According to TPSS, In7GaSe4S4 [P3m1] (+3% biaxial strain in the (0001) plane, other dimensions held) has a calculated smallest valence-to-conduction band gap at the same k-point of 0.466 eV.
At the evGW0@r2SCAN level, SnZnSSe [P3m1] (+3% equibiaxial strain in (0001)) shows a calculated smallest valence-to-conduction band gap at the same k-point of 1.420 eV.
At the hybrid DFT (HSE06) level, LiNbO3-type ZnGeO<sub>3</sub> (-2.4% equibiaxial strain in (11-20)) shows a calculated smallest valence-to-conduction band gap at the same k-point of 3.981 eV and a median energy of optical transitions of 12.34 eV.
According to GW (G₀W₀@PBEsol), Ag<sub>6</sub>Si<sub>2</sub>O<sub>7</sub> [P2/c] (-1.5% strain applied along the [010] axis) has a calculated smallest valence-to-conduction band gap at the same k-point of 1.396 eV and a median energy of optical transitions of 6.821 eV.
At the hybrid DFT (HSE06) level, chalcopyrite CuInTe<sub>2</sub> (+1% equibiaxial strain in (001)) shows a calculated smallest valence-to-conduction band gap at the same k-point of 0.988 eV. In the lab, unstrained CuInTe2 (chalcopyrite, I-42d) shows a band gap of 0.95 eV (298 K).
According to hybrid DFT (HSE06), Ca2HfSe4 [P21/m] has a calculated smallest valence-to-conduction band gap at the same k-point of 2.749 eV and a hole effective mass (harmonic mean over directions) of 0.885 m₀.
According to hybrid DFT (HSE06), Mg<sub>2</sub>SnSiAs<sub>4</sub> [I-4] (-2% equibiaxial strain in (100)) has a calculated smallest valence-to-conduction band gap at the same k-point of 1.979 eV, a median energy of optical transitions of 4.840 eV, a total energy per atom referenced to zero strain of 5.524 meV/atom and a mean in-plane stress σ<sub>∥</sub> (positive = tensile) of -1.768 GPa.
At the hybrid DFT (HSE06) level, C<sub>4</sub>SO<sub>7</sub> [R3] shows a calculated smallest valence-to-conduction band gap at the same k-point of 3.805 eV.
According to HSE06@PBE, Ag<sub>6</sub>AsPS<sub>6</sub> [R3] (under an applied pressure of 1 GPa) has a calculated smallest valence-to-conduction band gap at the same k-point of 2.461 eV.
According to hybrid DFT (HSE06), Ti<sub>3</sub>N<sub>4</sub> [Pnma] (cell parameters taken from Zr<sub>3</sub>N<sub>4</sub>) (remark: doubtful: a control may not isolate what it is meant to, or may not be quite as described) has a calculated smallest valence-to-conduction band gap at the same k-point of 1.969 eV.
According to BLYP, ZnCdO<sub>4</sub> [P2<sub>1</sub>/c] has a calculated smallest valence-to-conduction band gap at the same k-point of 1.831 eV.
At the r2SCAN-L level, InAl4P4Sb [R3m] (+2% biaxial strain in the (0001) plane) shows a calculated smallest valence-to-conduction band gap at the same k-point of 0.933 eV.
According to hybrid DFT (HSE06), 36H-SiC (+1% equibiaxial strain in (0001)) has a calculated smallest valence-to-conduction band gap at the same k-point of 3.925 eV. Experimentally, unstrained SiC (cubic, F-43m) has a smallest direct gap of 6.0 eV (300 K).
At the hybrid DFT (HSE06) level, Ag<sub>3</sub>PS<sub>4</sub> [Pmn2<sub>1</sub>] shows a calculated smallest valence-to-conduction band gap at the same k-point of 2.252 eV. In experiments on it, the band gap is 2.43 eV (powder, diffuse reflectance).
According to DFT (PBEsol), NbNO5 [P4/nmm] has a calculated smallest valence-to-conduction band gap at the same k-point of 2.508 eV.
According to HSEsol, GeSnO3 [Pm-3m] has a calculated smallest valence-to-conduction band gap at the same k-point of 3.469 eV and a median energy of optical transitions of 5.671 eV.
At the TM level, Fe<sub>4</sub>Sb<sub>4</sub>Se<sub>3</sub>S [P1] shows a calculated smallest valence-to-conduction band gap at the same k-point of 0.698 eV.
At the CAM-B3LYP level, Sb<sub>6</sub>SeTe<sub>8</sub> [P3m1] shows a calculated smallest valence-to-conduction band gap at the same k-point of 2.229 eV.
According to DFT (PBEsol), HfGeSi2O8 [P3] (+0.8% biaxial strain in the (0001) plane) has a calculated smallest valence-to-conduction band gap at the same k-point of 4.559 eV.
According to hybrid DFT (HSE06), CsKPb<sub>2</sub>As<sub>2</sub> [P3m1] has a calculated smallest valence-to-conduction band gap at the same k-point of 0.897 eV and a hole effective mass (harmonic mean over directions) of 0.385 m₀.
According to HSEsol, SnSSe [Pm] has a calculated smallest valence-to-conduction band gap at the same k-point of 1.444 eV.
According to HSE06+D3, N [R-3c] has a calculated smallest valence-to-conduction band gap at the same k-point of 9.570 eV. In the lab, N2 (Pa-3) shows an optical gap of 8.5 eV (film, 6 K, VUV absorption).
According to PBE0@PBE, Cd5SeTe4 [I-4] (+4.5% shear strain between [110] and [001]) has a calculated smallest valence-to-conduction band gap at the same k-point of 1.821 eV. In the lab, unstrained Cd5SeTe4 (alloy, F-43m) shows a band gap of 1.43 eV (photoluminescence).
According to r2SCAN+D3(BJ), C4H4N8 [P21/c] (at 2 GPa) has a calculated smallest valence-to-conduction band gap at the same k-point of 2.417 eV.
At the HISS level, C<sub>32</sub>H<sub>22</sub>Br<sub>2</sub>O<sub>2</sub> [P-1] (under an applied pressure of 2 GPa) shows a calculated smallest valence-to-conduction band gap at the same k-point of 4.039 eV.
At the B1WC level, Sr<sub>3</sub>Y<sub>2</sub>MoO<sub>9</sub> [P-3m1] shows a calculated smallest valence-to-conduction band gap at the same k-point of 3.233 eV.
At the DFT (r2SCAN) level, antifluorite Mg<sub>2</sub>Ge shows a calculated smallest valence-to-conduction band gap at the same k-point of 1.688 eV. As measured, it has a smallest direct gap of 1.64 eV (antifluorite, E0 transition at k = 0, tentative assignment, electroreflectance).
According to B3LYP, InAlZnO<sub>4</sub> [R3m] has a calculated smallest valence-to-conduction band gap at the same k-point of 3.967 eV.
At the B3PW91 level, La<sub>3</sub>LuSc<sub>2</sub>O<sub>9</sub> [P3m1] (-2% equibiaxial strain in (0001)) shows a calculated smallest valence-to-conduction band gap at the same k-point of 4.859 eV.
At the r2SCAN0 level, InCuTiCl<sub>6</sub> [P312] (+0.75% equibiaxial strain in (0001)) shows a calculated smallest valence-to-conduction band gap at the same k-point of 2.428 eV.
At the PBE0 level, RbKCuP [P21/m] shows a calculated smallest valence-to-conduction band gap at the same k-point of 2.627 eV.
According to TASK, SrPb4Se4S [Immm] has a calculated smallest valence-to-conduction band gap at the same k-point of 1.900 eV.